Simulation summary

Mg2CdZnO4 (space group #123) by MACE-MPA-0 (machine-learned potential) → elastic constant C44 77.56 GPa, Poisson's ratio (Hill average) 0.296, longitudinal speed of sound in a polycrystal 6.589 km/s, transverse speed of sound in a polycrystal 3.545 km/s, elastic Debye temperature 529.4 K
GeSi13 (space group R3m), -3% uniaxial strain along [1-100] by GFN1-xTB (tight binding) → calculated band gap 0.2 eV
wurtzite CdSe, +1% uniaxial strain along [0001] by PBEsol → lowest optical phonon at the zone centre (negative if imaginary) 31.49 cm⁻¹
RuMoN2 (space group #166), at 8 GPa by LDA → volume 9 Å³ per atom
MgAl2O4 (space group #74) by MACE-MPA-0 (machine-learned potential) → volume 10 Å³ per atom [measured: MgAl2O4 (Fd-3m): volume = 9.42 Å³/atom (diffraction)]
HfZrTiN3 (space group #12), -0.5% biaxial strain in the (001) plane by PBEsol → density of states within about 0.4 eV of the Fermi level 0.306 states/eV per atom, energy relative to the unstrained cell 0.918 meV/atom, mean in-plane stress, positive in tension -2.615 GPa
Ir2Pd3 (space group Immm), +1.2% shear strain between [001] and [100] by MACE-MPA-0 (machine-learned potential) → energy relative to the unstrained cell 0.377 meV/atom, shear stress 0.680 GPa
AgSn (space group #221) by PBEsol → formation energy 0.1 eV per atom